HgZn3S4 (space group P3m1), +1.5% biaxial strain parallel to (0001); PET-OMat-S (machine-learned potential); V/N: 22.2 Å^3/atom
Pb2SbCl (space group P3m1); PET-MAD-S 1.6 (machine-learned potential); Hill-averaged shear modulus G_H: 3.34 GPa; Hill Young's modulus E_H: 9.60 GPa; second-order elastic constant C11: 34.60 GPa; second-order elastic constant C12: 19.34 GPa; second-order elastic constant C13: 20.61 GPa; second-order elastic constant C33: 44.86 GPa
Hf3Ti3PtAl2 (space group Amm2); DFT-PBE; electronic density of states at the Fermi level N(E_F): 0.953 states/eV per atom
Pb2Si4C3Ge3 (space group P3m1), at 1 GPa; optB88-vdW; density of states N(E) averaged over approximately E_F ± 0.4 eV: 0.194 states/eV per atom
SnGeO4 (space group Cmmm), -0.75% biaxial strain parallel to (001); MACE-MPA-0 (machine-learned potential); V/N: 11.0 Å^3/atom
CuCoAl2 (space group P4/mmm), on the lattice of TiCoAl2; WC (remark: doubtful); largest atomic spin magnetic moment: 0.000 μ_B
TaNbP2 (space group Imm2), Imm2 ordered phase, 50% dissimilar pairs; DFT-PBEsol; relative energy vs. the Imm2 ordering with 17% heteroatomic pairs: -1.066 meV per atom
Li2VCoS4 (space group C2/m); DFT-PBEsol; density of states N(E) averaged over approximately E_F ± 0.2 eV: 0.406 states/eV per atom; spin polarization near the Fermi level: 73.54 %; largest atomic spin magnetic moment: 1.531 μ_B
cubic SrTiO3 (space group Pm-3m), -2% uniaxial strain along [001]; PET-OMAD-S (machine-learned potential); V/N: 11.6 Å^3/atom [experimental value: unstrained SrTiO3 (Pm-3m): volume 11.91 Å³/atom (diffraction)]
BaSnZr2O6 (space group Pmm2); DFT-PBEsol; ρ: 6.117 g/cm3; avg. NN distance r_NN: 2.150 Å; lattice parameter a: 4.147 Å; b: 8.307 Å; lattice parameter c: 4.212 Å; avg. NN distance at the Sn site (4 neighbors): 2.363 Å
Bi2STe2 (space group R3m); PBE+D3(BJ); E_form: -0.28 eV atom⁻¹
GeSi4C4Sn (space group P3m1); DFT-PBEsol; density of states N(E) averaged over approximately E_F ± 0.2 eV: 0.142 states/eV per atom